crystal	space group	case	functional	result	experiment
Zn<sub>2</sub>GeSiN<sub>4</sub>	Pc	+2% uniaxial deformation along [001]	HSE06@PBE	calculated smallest direct gap 4.082 eV	-
Al3Ti2N3O4	I-4m2	-	SevenNet-l3i5 (machine-learned potential)	lowest zone-center optical phonon frequency (negative if imaginary) -311.6 cm^-1	-
cristobalite-like GeSe<sub>2</sub>	I-42d	-	DFT (r2SCAN)	calculated smallest direct gap 1.878 eV	GeSe2 (P21/c): band gap = 2.74 eV (at an unstated temperature)
Hf<sub>4</sub>SnPtS<sub>12</sub>	-	two-dimensional structure	DFT-PBEsol	average distance from each atom to its closest neighbor 2.461 angstrom; geometric thickness (center to center of the outermost atoms) 3.152 angstrom; a 7.179 angstrom; b 9.412 angstrom; mean Pt-site bond distance (CN = 6) 2.401 angstrom	-
wurtzite GaP	P6<sub>3</sub>mc	+1.5% uniaxial deformation along [1-100]	DFT-PBEsol	average strain perpendicular to the loading direction -0.318 %	-
Mo2NiCo	P3m1	-	DFT-PBEsol	N(E) within ~0.2 eV of E<sub>F</sub> 0.984 states/eV per atom; mean Fermi velocity ⟨v<sub>F</sub>⟩ 3.066 10⁵ m/s; spin polarization around the Fermi energy -10.28 %; maximum local spin moment 0.705 μB	-
NaCdSb	Pnma	-1.2% isotropic strain within the (100) plane	DFT-PBEsol	energy relative to the unstrained structure 2.027 meV/atom; average of the two in-plane principal stresses (tension taken as positive) -1.069 GPa	-
InScO3	P63/mmc	-	PET-MAD-S 1.6 (machine-learned potential)	Hill-averaged shear modulus G<sub>H</sub> 62.91 GPa; E<sub>VRH</sub> 167.7 GPa; C<sub>11</sub> 270.1 GPa; C<sub>12</sub> 173.5 GPa; C<sub>13</sub> 94.84 GPa; C<sub>33</sub> 254.2 GPa	-